Calculations on CoSBr (Pmmn, #59) with r2SCAN+rVV10 yield an average volume per atom of 19.6 Å³/atom. Calculations on Ti2TeSe3 (Pm) with r2SCAN+rVV10 yield an average volume per atom of 23.6 Å³/atom. Calculations on a substitutionally disordered alloy of Ga0.65Sc0.35TaO4 (P2/c, #13) with r2SCAN meta-GGA yield an average volume per atom of 11.0 Å³/atom. Calculations on a substitutionally disordered alloy of LuNb0.5Ta0.5O4 (C2/c, #15) with r2SCAN meta-GGA yield an average volume per atom of 11.8 Å³/atom. With r2SCAN+rVV10, we obtain for GdI2Br (C2/m, #12) an average volume per atom of 41.4 Å³/atom. With r2SCAN+rVV10, we obtain for a substitutionally disordered alloy of HgS0.381Te0.619 (P3_221, #154) an average volume per atom of 28.5 Å³/atom. With r2SCAN meta-GGA, we obtain for SnNb2O6 (C2/c) an average volume per atom of 13.0 Å³/atom. Experiment gives SnNb2O6 (C2/c) a volume of 12.87 Å³/atom (diffraction). With r2SCAN meta-GGA, we obtain for a substitutionally disordered alloy of CuAl0.1Sc0.9O2 (P6_3/mmc, #194) an average volume per atom of 12.4 Å³/atom.